Simulation summary

tetragonal AlBAs₂ (P4̄m2, #115)
functional: r2SCAN
calculated band gap: 0.95 eV

wurtzite aluminium nitride, +3.6% isotropic strain within the (0001) plane
functional: PBEsol
unit cell dimension a: 3.226 Å
c-axis lattice parameter: 4.860 Å
volumetric mass density: 3.108 g/cm³
mean nearest-neighbor separation: 1.913 Å
smallest first-neighbour distance of aluminum: 1.913 Å
largest Al–ligand distance in the first coordination shell: 1.933 Å
experimental value: unstrained AlN (hexagonal, P63mc): density 3.25 g/cm³ (293 K); unstrained AlN (wurtzite, P63mc): a = 3.112 Å (300 K)

orthorhombic ordered CsPbCl₀.₅Br₂.₅ (Fmm2, #42), -1.6% isotropic strain within the (010) plane
functional: PBE0@PBE
calculated band gap: 2.93 eV

rhombohedral ordered Na₀.₅Li₀.₅NbO₃ (R3, #146), -0.75% isotropic strain within the (112̄0) plane
functional: HSE06@PBE
calculated smallest direct gap: 5.074 eV

CdSnZn2O4 (Imm2)
functional: PBEsol
unit cell dimension a: 5.611 Å
b-axis lattice constant: 5.666 Å
c-axis lattice parameter: 8.008 Å
volumetric mass density: 5.556 g/cm³
mean nearest-neighbor separation: 2.048 Å

Ga2AlPAs2 (I-4m2)
functional: PBE
harmonic mean of the directional hole effective masses: 0.158 m_0
G_Hill: 43.43 GPa
E_VRH: 107.4 GPa
single-crystal elastic constant C11: 133.3 GPa
single-crystal elastic constant C12: 22.51 GPa

cubic ordered Sn₀.₅Ge₀.₅ (F4̄3m, #216), at 6 GPa
functional: CHGNet 0.3.0 (machine-learned potential)
volume: 26.8 Å3/atom

orthorhombic ordered Sn₀.₂₅Ge₀.₂₅Si₀.₅O₂ (Immm, #71), uniaxial strain ε = -2% along [100]
functional: r2SCAN
calculated smallest direct gap: 3.488 eV

Ta2TiVC4 (Pmmm), +1.6% biaxial strain in the (010) plane
functional: PBEsol
DOS near EF (about ±0.2 eV): 0.385 states/eV per atom
elastic strain energy: 12.04 meV/atom
average in-plane stress (tensile positive): 11.60 GPa

cubic V₂MoRu (Fm3̄m, #225), at 1.5 GPa
functional: r2SCAN
remark: without LO-TO splitting
highest-frequency Γ mode without LO–TO splitting: 258 cm-1

C15 lanthanum dialuminide, at 3 GPa
functional: PBEsol
volume: 21.0 Å3/atom

CuSiSb2 (P4/mmm)
functional: PBEsol
unit cell dimension a: 3.266 Å
c-axis lattice parameter: 7.304 Å
volumetric mass density: 7.142 g/cm³
mean nearest-neighbor separation: 2.915 Å

monoclinic Ta₂VMoP₄ (Pm, #6)
functional: PBE
smallest first-neighbour distance of phosphorus: 2.413 Å
largest P–ligand distance in the first coordination shell: 2.969 Å

hexagonal GdCuSn (P6₃mc, #186), uniaxial strain ε = +2% along [11̄00]
functional: PBE
maximum site-projected spin moment: 6.806 μB
elastic strain energy: 2.902 meV/atom
uniaxial tensile stress (negative in compression): 2.158 GPa
experimental value: unstrained GdCuSn (P63mc): ordered moment 6 μB (polycrystal, for Gd, 4 K, neutron powder diffraction)

rhombohedral InAlO₃ (R3c, #161), ε_biax = +4.5% in the (0001) plane, all other strains zero
functional: PBE+D3
calculated smallest direct gap: 1.687 eV

tetragonal Sr₂MgWSe₆ (I4/m, #87)
functional: vdW-DF-C09
enthalpy of formation: -1.11 eV/atom

K2TaNbSe6 (Fm-3m), at 4 GPa
functional: PET-OMat-S+D3(BJ) (machine-learned potential)
volume: 24.8 Å3/atom

trigonal Zr₅HfCN₅ (P3m1, #156)
functional: PBEsol
DOS near EF (about ±0.4 eV): 0.293 states/eV per atom

orthorhombic TiWGe₂ (Pmm2, #25)
functional: r2SCAN
enthalpy of formation: -0.09 eV/atom

Y3TiO6 (P-62m)
functional: LDA
total magnetic moment per atom: 0.07 μB/atom

3R-MoSSe, -3% isotropic strain within the (0001) plane
functional: MACE-MPA-0+D3(BJ) (machine-learned potential)
volume: 17.9 Å3/atom

rhombohedral Ti₂Si₃C₅ (R3m, #160), uniaxial strain ε = +0.8% along [11̄00]
functional: SevenNet-l3i5+D3(BJ) (machine-learned potential)
volume: 11.2 Å3/atom

orthorhombic ordered GaP₀.₄As₀.₆ (Imm2, #44)
functional: r²SCAN+D3(BJ)
average electron effective mass: 0.09 m_0

tetragonal Cd₂HfSnO₆ (I4/m, #87)
functional: mBJ
calculated smallest direct gap: 3.093 eV